DFT results

Sr2CaF6 [P-3m1]
functional: hybrid DFT (HSE06)
calculated smallest direct band-gap energy E_g,dir: 9.18 eV

Ge3Ta5 [No. 140]
functional: DFT (r2SCAN)
G: 119 GPa
Young modulus: 301 GPa

Ag16MoO48Ta15 [No. 1]
functional: DFT (r2SCAN)
ρ: 9.10 g/cm³
decomposition energy ΔE_d (compound minus competing phases): 21 meV/atom
crystal binding energy relative to isolated atoms: 6.02 eV/atom
total DOS at the Fermi energy: 0.00 per eV per atom

OPd2Zr4 [No. 227]
functional: DFT (PBEsol)
total magnetic moment per atom: 0.00 Bohr magnetons per atom

Hf2ZrN4 [Pnma]
functional: G0W0@r²SCAN (with r²SCAN's spin-orbit coupling added)
calculated lowest direct energy gap at the G0W0 level including spin–orbit interaction: 0.57 eV
calculated G₀W₀+SOC gap difference E_g(direct) − E_g(fundamental): 0.00 eV

(001)-oriented O5Sc9Te5 surface [No. 85]
functional: RPBE
hydrogen adsorption energy calculated with the RPBE functional: -0.55 eV

LiHgAsO4 [I-4]
functional: optB86b-vdW
total magnetic moment per atom: 0.00 Bohr magnetons per atom

(11-1)-oriented Ag2HgSSiTe3 surface [No. 8]
functional: r²SCAN+rVV10
γ_surf: 0.39 J/m^2

AgBiCa [No. 194]
functional: DFT (r2SCAN)
formation enthalpy: -0.61 eV/atom

stannite Ag2CdGeSe4 [No. 121]
functional: r²SCAN+rVV10
bulk modulus B_0: 55 GPa

(101)-oriented HgRbSbSe3 surface [No. 14]
functional: r²SCAN+rVV10
γ_surf: 0.32 J/m^2

kappa-Ga2O3
functional: DFT (r2SCAN)
volume per atom: 10.2 Å³ per atom
expt.: Ga2O3 (C2/m): volume 10.44 Å³/atom (273 K, diffraction)

AgCd2InSe4 [No. 121], V_Se[0]
functional: r²SCAN+rVV10
total magnetic moment difference (cell with one vacancy minus perfect cell): 0.00 Bohr magnetons

CdN3O6Tl [No. 146]
functional: r²SCAN+rVV10
ρ: 5.08 g/cm³
decomposition energy ΔE_d (compound minus competing phases): 108 meV/atom
crystal binding energy relative to isolated atoms: 3.71 eV/atom

As2S6Te [No. 12]
functional: r²SCAN+D4
total magnetic moment per atom: 0.00 Bohr magnetons per atom

O16OsSi7 [No. 1]
functional: DFT (r2SCAN)
ρ: 2.95 g/cm³
decomposition energy ΔE_d (compound minus competing phases): 155 meV/atom
crystal binding energy relative to isolated atoms: 6.21 eV/atom